Computed values

Formula  Symmetry  System  Functional  Remark  Result  lab value
Ti2BiKO6  I-42m  -  MACE-MPA-0 (machine-learned potential)  -  volume per atom 12.0 A^3/atom  -
TaW3GeSi7  Cm  -  PET-OMat-S (machine-learned potential)  -  wavenumber of the lowest-lying optical phonon at the Brillouin zone centre (negative if imaginary) 97.67 cm^-1  -
Pt2CoVSi4  Pm  -  GGA-PBE  -  net spin moment 0.17 μB/atom  -
cubic diamond (carbon)  -  -  GGA-PBE  -  volume per atom 5.7 A^3/atom  volume = 5.67 Å³/atom (293 K, diffraction)
MoW2NbS5Te3  Pm  -3% biaxial strain parallel to (001), zero out-of-plane strain  LDA  -  computed bandgap 0.00 eV  -
AlGa4InN6  P3m1  -  MS2  -  computed E_g^dir 0.949 eV  -
Ni3Si  Pm-3m  -  MACE-MPA-0 (machine-learned potential)  -  volume per atom 10.8 A^3/atom  -
AgAuNi2  P2/m  -  MACE-MPA-0 (machine-learned potential)  -  bulk elastic modulus 138 GPa  -
caesium hexafluorogermanate  Fm-3m  cell parameters taken from Cs2SiF6  r²SCAN  -  static k value 4.7  -
Y2GaInN4  P-42m  under biaxial strain of +0.75% in the (100) plane  SevenNet-0+D3(BJ) (machine-learned potential)  -  total energy per atom referenced to zero strain 0.615 meV per atom; direction-averaged in-plane stress σ_ip (positive for tension) 0.807 GPa  -
MnFe2  Fmmm  -4.5% biaxial strain in the (001) plane, other dimensions held  GGA-PBE  -  computed bandgap 0.00 eV  -
Au4N3Cl3  C2  -  optB88-vdW  doubtful: it includes the strain energy of another functional's geometry  E_form 0.68 eV per atom  -
Ga4HfGeSi2O14  Cm  -  MACE-MPA-0 (machine-learned potential)  -  E_form -2.40 eV per atom  -
Ni3RuGe4  Pm  uniaxially strained by +1.2% along [001]  GGA-PBEsol  -  unit-cell parameter a 5.538 Å; lattice constant b 3.171 Å; unit-cell parameter c 6.176 Å; density ρ 8.690 g/cm3; average nearest-neighbor distance 2.364 Å; shortest Ni–neighbor distance in the first coordination shell 2.330 Å  -
AgLi3Nd2  R-3m  -  MACE-MPA-0 (machine-learned potential)  -  shear modulus (VRH average) 10.23 GPa; Young's modulus E in the Hill approximation 27.51 GPa; second-order elastic constant C11 45.00 GPa; second-order elastic constant C12 27.54 GPa; second-order elastic constant C13 18.10 GPa; second-order elastic constant C33 47.58 GPa  -
ScInN2  R-3m  -4.5% uniaxial strain along [0001]  optB88-vdW  -  wavenumber of the lowest-lying optical phonon at the Brillouin zone centre (negative if imaginary) 149.9 cm^-1  -
Mg2BaP2  P-3m1  under biaxial strain of -1.2% in the (10-10) plane  GW (G0W0 from LDA)  -  computed bandgap 1.88 eV  -
TiHfSi4  Amm2  uniaxially strained by +0.75% along [100]  GGA-PBEsol  -  distance from silicon to the furthest atom in its first coordination sphere 2.769 Å; mean transverse normal strain -0.210 %  -
Cs4Cl3Br  Pmmm  -  MACE-MPA-0 (machine-learned potential)  without LO-TO splitting  highest Γ-point phonon frequency 146 cm^-1  -
Hf2SrBaO6  Amm2  under biaxial strain of +1% in the (001) plane  LDA  -  unit-cell parameter a 8.261 Å; lattice constant b 5.842 Å; unit-cell parameter c 5.744 Å; density ρ 8.122 g/cm3; average nearest-neighbor distance 2.214 Å; shortest Sr–neighbor distance in the first coordination shell 2.865 Å  -
WSSe  R3m  -  r2SCAN+D3(BJ)  doubtful  density ρ 8.501 g/cm3; unit-cell parameter a 3.233 Å; unit-cell parameter c 19.09 Å  -
MnFeGe2  P6/mmm  +0.5% biaxial strain in the (0001) plane  LDA  -  volume per atom 13.7 A^3/atom  -
Al3PAs2  P3m1  -  PET-OMAD-S (machine-learned potential)  -  E_form -0.47 eV per atom  -
Hg  I4/mmm  -  GGA-PBE  doubtful  density ρ 11.62 g/cm3; average nearest-neighbor distance 3.340 Å; unit-cell parameter a 3.897 Å  Hg (rhombohedral, R-3m): density = 14.24 g/cm³